| Crystal | Symmetry | Case | Method | Result | experimental value |
|---|---|---|---|---|---|
| BiSeI | Pnma | - | PBE0 | volume per atom 36.2 Å³/atom | volume = 32.34 Å³/atom (293 K, diffraction) |
| CsCuZrS3 | Cmcm | - | B3LYP | volume per atom 25.6 Å³/atom | - |
| Tl4CdI6 | P4/mnc, No. 128 | on the r2SCAN+rVV10 structure | G₀W₀@r²SCAN, plus r²SCAN's shift by spin-orbit coupling | theoretical bandgap energy 2.91 eV | band gap = 2.8 eV (direct) |
| NaV2O4 | C2/c, No. 15 | - | PBE0 | theoretical minimum vertical gap between the valence and conduction bands 2.18 eV | - |
| LiSrAlF6 | P-31c | - | HSEsol | incompressibility 66 GPa | - |
| orthorhombic ZnSb | Pbca, No. 61 | - | vdW-DF-cx | longitudinal sound speed c_l 3.85 km/s; transverse sound speed c_T 2.17 km/s; Debye characteristic temperature 248 K | longitudinal speed of sound = 4.088 km/s (polycrystal, 295 K, ultrasonic pulse-echo), transverse speed of sound = 2.245 km/s (300 K, Hill average of the ultrasonic elastic constants of Balazyuk et al.), Debye temperature = 248 K (orthorhombic ZnSb, single crystal, calorimetric, heat capacity) |
| rock-salt KI | - | on the r2SCAN+rVV10 structure | evGW0 | theoretical bandgap energy 6.87 eV | band gap = 6.3 eV |
| RbCu2VS4 | Ama2, No. 40 | - | optB86b-vdW | volume per atom 22.3 Å³/atom | volume = 22.71 Å³/atom (293 K, diffraction) |